Calculated properties

formula	space group	functional	bulk modulus [GPa]	experiment
CsCuPoTe3	P2_12_12_1	r²SCAN+rVV10	19	-
CuPdO2	Pmna	r²SCAN+U+rVV10	179	-
Cs2Se2O7	P1	DFT-r2SCAN	15	-
Bi2Te	P-3m1	r²SCAN+rVV10	35	-
CaFe2O3	Pmmn	r²SCAN+U	81	-
Zn3Fe2GeS8	Aem2	DFT-r2SCAN	44	-
Ge3N4	P-43m	DFT-r2SCAN	174	Ge3N4 (γ, Fd-3m): bulk modulus 296 GPa
Tm2S3	Pnma	DFT-r2SCAN	89	-
Ba3Sn4Ge2	P-3m1	DFT-r2SCAN	40	-
Fe5Al6Si2	I-43m	DFT-r2SCAN	137	-
Mg4Ti3VN8	R-3m	DFT-r2SCAN	215	-
O-form P2O5	-	r²SCAN+rVV10	50	P2O5 (amorphous): bulk modulus 24.8 GPa (293 K)
O3-NaRhO2	R-3m	DFT-r2SCAN	135	-
RaGeF6	F-43m	DFT-r2SCAN	29	-
Ti5B8N	R-3m	DFT-r2SCAN	264	-
Lu3SnB	Pm-3m	DFT-r2SCAN	77	-
CoFeSc2AlO7	P6_3mc	r²SCAN+U	190	-
Ti4B2N	Pmn2_1	DFT-r2SCAN	210	-
WFe	Cmmm	DFT-r2SCAN	237	-
LuCr2Mo5O12	R3	r²SCAN+U	197	-
Mg9CoPd2Au6	P-31m	DFT-r2SCAN	92	-
Cs2TlMnICl5	P4/mmm	r²SCAN+rVV10	24	-
monoclinic InSe	C2/m	r²SCAN+rVV10	31	bulk modulus 44 GPa (equation-of-state fit)
TaWCo4B2	P2_1/m	DFT-r2SCAN	276	-
PbGeO4	P2/c	DFT-r2SCAN	178	-
LiAlW2N4	P-3m1	DFT-r2SCAN	239	-
Ru3O8	Cmmm	DFT-r2SCAN	164	-
C1b MnPtSn	-	DFT-r2SCAN	115	-
Zn2V2O7	P-1	DFT-r2SCAN	109	Zn2V2O7 (C2/c): bulk modulus 58 GPa (powder, synchrotron XRD under pressure)
BeB2O4	I-4	DFT-r2SCAN	227	-
ZnAl2S4	I-4	DFT-r2SCAN	52	-
K3SbTe4	I-43m	r²SCAN+rVV10	14	-